Computed values

compound	symmetry	system	expt.	theory	workfunction [eV]
hcp elemental ruthenium	-	(0001)-oriented surface, 10.6 Å thick layer	work function 5.4 eV (hcp, single crystal, (0001) face)	DFT (PBE)	5.0
platinum	Fm-3m	(001)-oriented surface, 13.9 Å thick layer	Pt (Fm-3m): work function 5.65 eV (photoelectric effect and contact potential difference)	rVV10	5.9
TaGeSi	Fdd2	(010)-oriented surface, 10.9 Å thick layer	-	DFT (PBE)	4.5
Ir-Mn compound IrMn	P4/mmm	(110)-oriented surface, 3.7 Å thick layer	-	DFT-LDA	5.4
TaSi2	I4/mmm	(001) surface, 8.2 Å film	TaSi2 (P6222): work function 4.71 eV (298 K)	revPBE	4.2
Ni3Sn2Bi2	C2/m	(001) surface, 15.7 Å film	-	vdW-DF	3.9
NiCu	P-6m2	(11-20) surface, 7.4 Å film	-	DFT (PBEsol)	4.6
Pt-Cu compound PtCu2	I4/mmm	(001)-oriented surface, 9.8 Å thick layer	-	DFT-LDA	4.8